First-principles data

CdZnCl4 (space group C2/m); HSE06@PBE; calculated Eg 4.95 eV
body-centered tetragonal lithium nitridoborate, Si_{N}, 1/8 substitution; GGA-PBEsol; substitution energy 4.73 eV
chalcopyrite copper gallium disulfide; GGA-PBEsol; length of lattice vector a 5.282 Å; unit-cell parameter c 10.48 Å [lab value: a = 5.35 Å (chalcopyrite, 300 K)]
tetrataenite (NiFe), (110) facet, 8.7 Å thin film; LDA; E_vac − EF 4.96 eV
Sr4Zr2SnPbO12 (space group P4/m); GGA-PBEsol; electron effective mass m* 0.38 mₑ
AlScYN₃ (space group C2/c); GGA-PBEsol; formation energy per atom -1.58 eV atom⁻¹
chalcopyrite ZnSnP2 (space group I-42d), (110) surface, 8.0 Å film; GGA-PBEsol; average distance from each atom to its closest neighbor 2.376 Å; slab thickness between the outermost nuclei 6.454 Å; shortest nearest-neighbor distance 2.310 Å
Sc2F3Br3 (space group R3), sheet, 1 layer; PBE+D3(BJ); average distance from each atom to its closest neighbor 2.285 Å; distance between the outermost atomic planes 2.631 Å; length of lattice vector a 6.179 Å
Mn₃CrTe₄ (space group P-3m1), (10-10) facet, 7.1 Å thin film; GGA-PBEsol (remark: not the ground state; doubtful); specific surface energy 0.59 J m-2
lead sesquioxide (space group Cmcm); GGA-PBEsol; volume 15.1 Å³ per atom [lab value: Pb2O3 (P21/c): volume 15.28 Å³/atom (diffraction)]
GaCaGeH (space group P3m1), (11-20) facet, 6.2 Å thin film; LAK; conduction band minimum below the vacuum level 3.68 eV
Sc₂GaLaO₆ (space group R3), v_{Sc}× (site 2 of 2), 40-atom supercell; GGA-PBE; calculated widest gap in the density of states around EF 4.059 eV; calculated HOMO-LUMO gap 0.000 eV
Cu₂CoS₄ (space group Imma); SevenNet-0 (machine-learned potential); arithmetic mean of the Voigt and Reuss shear moduli 24.59 GPa; modulus of elasticity (Hill average) 68.17 GPa; highest Gamma-point phonon wavenumber of the calculated cell 376.2 cm-1; mixing energy relative to Co₃S₄ and Cu₃S₄ in the Fd-3m structure -28.13 meV/atom; Hill-averaged Poisson ratio 0.386; speed of sound (longitudinal, polycrystalline) 5.342 km/s
rhombohedral indium(III) oxide; PET-MAD-S 1.6 (machine-learned potential); volume 12.7 Å³ per atom [lab value: volume 12.61 Å³/atom (diffraction)]
B2 ScAg (space group Pm-3m), (110) surface, 12.0 Å film; GGA-PBEsol; E_vac − EF 3.67 eV
ordered InSe₀.₅S₀.₅ (space group R3m), two-dimensional structure, layer count 1; rVV10 (remark: doubtful); valence band maximum below the vacuum level 6.41 eV
GaIn₂AsSb₂ (space group Imm2), (010) facet, 13.5 Å thin film; RPBE; specific surface energy 0.33 J m-2
Pt₂SrBaAs₂ (space group P-3m1), Ba_{Sr}×, 24-atom cell, chemical potentials of the pure elements; MACE-MPA-0 (machine-learned potential); formation energy 0.24 eV
CrLiSSe (space group R3m), (11-20) facet, 5.4 Å thin film; r²SCAN; E_vac − EF 4.85 eV
B2 AuMg (space group Pm-3m), (110) surface, 4.6 Å film; LDA (remark: doubtful: it includes the strain energy of another functional's geometry); specific surface energy 1.03 J m-2
nickel monoaluminide, (110)-oriented slab, thickness of about 8 Å, with substitution of the outermost Al by Fe; GGA-PBE; D(E) averaged from about 0.2 eV below to about 0.2 eV above EF 0.871 states/eV per atom; spin polarization P close to the Fermi level -43.57 %; largest on-site spin moment 3.019 μ_B
boron nitride (space group P-6m2), two-dimensional structure, 3 monolayers; PW91; conduction band minimum below the vacuum level 1.40 eV [lab value: BN (cubic, F-43m): electron affinity -0.3 eV]
ZrHfSi₂O₈ (space group I-4m2), Ti_{Si} (site 1 of 2), 1/6 substitution; GGA-PBEsol (remark: doubtful); substitution energy 0.22 eV
ordered Sn₀.₅Si₀.₅C (space group P3m1), v_{Si}× (site 1 of 3), 36-atom supercell; GGA-PBEsol; average outward breathing displacement of the defect's nearest neighbours 0.294 Å; maximum host-atom displacement Δr_max 0.415 Å